RaFe2AsP (I4mm) by DFT (r2SCAN) -> calculated density 6.89 g/cm³, decomposition energy ΔE_d (compound minus competing phases) 5 meV per atom, E_coh 4.09 eV per atom, total DOS at the Fermi energy 0.07 per eV per atom
NaFeO2 (P41212) by r²SCAN+U -> volume 13.9 Å3/atom [measured: NaFeO2 (Pna21): volume 13.60 Å³/atom (diffraction)]
Y2Mn2GaSi (P4mm) by DFT (r2SCAN) -> formation energy per atom -0.59 eV per atom
CrO (P4/mmm) by DFT (r2SCAN) -> MCIA on the iron (001) substrate for mismatch up to 2% 115 Å², strain ε at the optimal simple lattice match with Fe(001) 3.1 %
YMnSi (P4/nmm) by DFT (r2SCAN) -> calculated band gap 0.00 eV
zinc blende manganese selenide (F-43m) by DFT (r2SCAN) -> total magnetic moment per atom 0.00 μ_B/atom
aluminum oxyfluoride (P4/mmm) by DFT (r2SCAN) -> formation energy per atom -3.40 eV per atom
Be5Mn2Cr2S9 (I-4m2) by DFT (r2SCAN) -> volume 17.0 Å3/atom
BaLa2ZnO5 (I4/mcm) by DFT (r2SCAN) -> formation energy per atom -3.07 eV per atom
MnFe6PtN2 (Fm-3m) by DFT (r2SCAN) -> formation energy per atom -0.14 eV per atom
tetragonal CoS (P4/nmm) by DFT (r2SCAN) -> decomposition energy ΔE_d (compound minus competing phases) 146 meV per atom
SrZn(CO3)2 (P-4n2) by DFT (r2SCAN) -> decomposition energy ΔE_d (compound minus competing phases) 49 meV per atom